Computed values

Compound; Space group; System; Theory; Remark; Result; measured
Ga₄AlP₄As; Imm2, No. 44; -; DD-r2SCANH; -; computed minimum vertical band gap 2.275 eV; -
Mg3ZnO4; C2/m; +1.5% biaxial strain in the (100) plane, other dimensions held; PBEsol; -; computed minimum vertical band gap 3.432 eV; -
dehydroxylated pyrophyllite (Al₂Si₄O₁₁); P1̄, No. 2; (001) in-plane biaxial strain of +2.25%, no out-of-plane cell relaxation; evGW@r2SCAN; -; computed minimum vertical band gap 8.270 eV; -
LaSc2H3At6; Cm; -; DD-RSH-CAM; -; computed minimum vertical band gap 3.346 eV; -
BeBiO₃; R3, No. 146; -; MS0; -; computed minimum vertical band gap 1.262 eV; -
InGa₂AlAs₄; Amm2, No. 38; -; r2SCAN-L; -; computed minimum vertical band gap 0.592 eV; -
InTaO₄; C2/m, No. 12; -0.75% [010] uniaxial strain; RS-DDH; -; computed minimum vertical band gap 6.531 eV; -
GaAl₂P₂Sb; I4̄m2, No. 119; (001) in-plane biaxial strain of +3%, no out-of-plane cell relaxation; vdW-DF3-opt2; -; computed minimum vertical band gap 0.962 eV; -
SnO; Pmn2₁, No. 31; [100]–[010] shear strain: +0.75%; HISS; -; computed minimum vertical band gap 3.091 eV; unstrained SnO (P4/nmm): smallest direct gap 2.27 eV
B₂AsSb; R3m, No. 160; +1.5% [11̄00] uniaxial strain; HSE12s; -; computed minimum vertical band gap 1.885 eV; -
CsIF6; R-3; -; DD-RSH-CAM; -; computed minimum vertical band gap 7.852 eV; -
LuHAt2; P63/mmc; at 1 GPa; LDA (VWN); -; computed minimum vertical band gap 2.411 eV; -
K₂CdTe₂; Ibam, No. 72; -; WC; -; computed minimum vertical band gap 1.713 eV; -
GeSi7; P-43m; -; mTASK; -; computed minimum vertical band gap 1.056 eV; -
Ca₄HgO₅; I4/m, No. 87; lattice parameters set to Cd₄HgO₅ values; OFR2; -; computed minimum vertical band gap 2.006 eV; -
CdAl₄P₄Te; R3m, No. 160; -; HISS; -; computed minimum vertical band gap 2.054 eV; -
Sc3AlN4; Cmmm; -; HSE06; -; computed minimum vertical band gap 1.314 eV; -
monoclinic HfO₂; P2₁/c, No. 14; +1% (010) biaxial strain; HSE06; -; computed minimum vertical band gap 5.763 eV; unstrained HfO2 (monoclinic, P21/c): smallest direct gap 5.61 eV (powder, 300 K, diffuse reflectance)
Al₃P₂As; I4̄m2, No. 119; -; LDA; -; computed minimum vertical band gap 1.732 eV; -
YGeNO₂; Imma, No. 74; -; HSE06; -; computed minimum vertical band gap 2.878 eV; -
columbite-type SnO₂; -; (001) in-plane biaxial strain of +2.4%, no out-of-plane cell relaxation; PBEsol; -; computed minimum vertical band gap 0.797 eV; SnO2 (Pbcn): band gap 3.74 eV (film, optical transmission)
MgSc2GeO6; P-3m1; -0.8% biaxial strain in the (0001) plane; M05-2X; -; computed minimum vertical band gap 4.180 eV; -
LiThNSe; R3̄m, No. 166; [112̄0]–[11̄00] shear strain: +6.75%; PBE0-1/3; -; "computed minimum vertical band gap 4.129 eV; E(ε) − E(0) 12.51 meV per atom; shear stress 3.134 GPa"; -
Cu₂ZnPbSe₄; I4̄, No. 82; at 6 GPa; HISS; doubtful; computed minimum vertical band gap 0.653 eV; -